Task: estimate the rigid-ion Morse (force field) result for Zr2SnSiO8 (I-4m2, No. 119).
Answer: volume 12 Å³/atom

Task: estimate the PET-MAD-S 1.6 (machine-learned potential) result for metallic silver (Ag).
Answer: volume 17 Å³/atom
As measured, it has a volume of 16.87 Å³/atom (diffraction).